Calculated properties

DFT (PBE) gives tetragonal Sr2RhO4 (distrontium rhodate) in I4/mmm, No. 139 (at 9 GPa) a total magnetic moment per atom of 0.14 μB per atom.
DFT (PBEsol) predicts that thortveitite-type indium disilicate (at 5 GPa) has a V/N of 11.8 Å³ per atom. Experimentally, In2Si2O7 (C2/m) at ambient pressure has a volume of 11.89 Å³/atom (300 K, diffraction).